NaMgFeF6 (P-31c) by PBE+U => largest local spin magnetic moment μ_spin 4.430 μB
monoclinic K2Mn2O3F2 (C2/m) by r2SCAN meta-GGA => largest local spin magnetic moment μ_spin 3.770 μB
molysite (iron(III) chloride) by DFT-LDA (remark: not the ground state) => largest local spin magnetic moment μ_spin 3.861 μB; vs experiment: ordered moment 4.3 μB (for Fe, at 4.2 K, by neutron diffraction)
tetragonal K2Na4Ni2O5 (P42/mnm) by r2SCAN meta-GGA => largest local spin magnetic moment μ_spin 1.350 μB
α′-NaV2O5, at a pressure of 12 GPa by r2SCAN meta-GGA => largest local spin magnetic moment μ_spin 0.569 μB
hexagonal KVSiO4 (P63) by PBE+U => largest local spin magnetic moment μ_spin 1.870 μB
cubic ZrVCl6 (Fm-3m) by r2SCAN meta-GGA (remark: not the ground state) => largest local spin magnetic moment μ_spin 2.535 μB
Y2FeGe4O12 (P-1) by r2SCAN meta-GGA => largest local spin magnetic moment μ_spin 3.650 μB
CaCoSi2O6 (C2/c), -2% uniaxial strain along [010] by DFT (PBEsol) => largest local spin magnetic moment μ_spin 2.601 μB, elastic strain energy 1.897 meV per atom, uniaxial stress (+ tensile, − compressive) -2.514 GPa; vs experiment: unstrained CaCoSi2O6 (C2/c): ordered moment 3.3 μB (for Co, neutron powder diffraction)
orthorhombic Rh2Co2Pb5 (Fmmm) by DFT (PBE) => largest local spin magnetic moment μ_spin 0.000 μB
cubic Sr2CoWS6 (Fm-3m), at a pressure of 8 GPa by rVV10 => largest local spin magnetic moment μ_spin 0.741 μB
K2CoNiF6 (Fm-3m) by r2SCAN meta-GGA => largest local spin magnetic moment μ_spin 2.720 μB